{"formula": "wurtzite InAs", "xc": "PBE", "volume per atom [Å^3/atom]": 29.6, "expt.": "InAs (F-43m): volume 27.79 Å³/atom (diffraction)"}
{"formula": "TiSi2", "sg": "I4/mmm", "xc": "PBE", "remark": "doubtful: it includes the strain energy of another functional's geometry", "E − E(Fddd) [meV atom⁻¹]": 192.4}
{"formula": "GdRuGeSi", "sg": "Immm", "xc": "PBE+U", "lattice parameter a [Å]": 4.088, "length of lattice vector b [Å]": 9.098, "cell length c [Å]": 16.21}
{"formula": "ordered Cd0.5Zn0.5O", "sg": "P-4m2", "case": "(001)-plane biaxial strain: -1.2%", "xc": "HSE06", "calculated E_gap [eV]": 1.43}
{"formula": "ordered Rb0.5Li0.5S", "sg": "P3m1", "xc": "SevenNet-0+D3(BJ) (machine-learned potential)", "remark": "without LO-TO splitting", "maximum zone-center phonon frequency (no LO-TO splitting) [cm⁻¹]": 506}
{"formula": "TiNb3Si2C6", "sg": "P3m1", "xc": "PBEsol", "average DOS within approximately ±0.4 eV of the Fermi level [states/eV per atom]": 0.303}
{"formula": "CdMnSe2", "sg": "I4_1/amd", "xc": "PBE", "volume per atom [Å^3/atom]": 21.7}
{"formula": "W3ZrSi5", "sg": "Cm", "xc": "rev-vdW-DF2", "average DOS within approximately ±0.2 eV of the Fermi level [states/eV per atom]": 0.397}
{"formula": "delafossite CuRhO2", "xc": "SevenNet-0 (machine-learned potential)", "volume per atom [Å^3/atom]": 12.2, "expt.": "volume 11.71 Å³/atom (diffraction)"}
{"formula": "tetragonal WSi2", "sg": "I4/mmm", "xc": "PBE", "volume per atom [Å^3/atom]": 13.7, "expt.": "volume 13.48 Å³/atom (diffraction)"}
{"formula": "Bi", "sg": "Fmmm", "xc": "LDA", "volume per atom [Å^3/atom]": 32.3, "expt.": "Bi (R-3m): volume 35.07 Å³/atom (78 K, diffraction)"}
{"formula": "SrHfO3", "sg": "P4/mbm", "xc": "PBE0@PBE", "calculated smallest direct gap [eV]": 6.401, "expt.": "SrHfO3 (Pnma): band gap 6.1 eV (film, spectroscopic ellipsometry)"}
{"formula": "ordered Mo0.5W0.5S2", "case": "freestanding sheet", "xc": "PBE", "conduction-band effective mass [mₑ]": 0.40}
{"formula": "GeSb2Te4", "case": "freestanding sheet, in-plane ε_xx = ε_yy = +0.75%", "xc": "MS2", "remark": "doubtful", "ionisation energy [eV]": 5.18}
{"formula": "InGa5N6", "sg": "R3", "case": "(11-20)-plane biaxial strain: +0.8%", "xc": "PET-OMat-S (machine-learned potential)", "energy difference ΔE with respect to the unstrained lattice [meV atom⁻¹]": 1.664, "mean biaxial stress (tension positive) [GPa]": 2.622}
{"formula": "Pt4AgZnIn2", "sg": "P4/mmm", "xc": "PBE", "ΔH_f [eV/atom]": -0.37}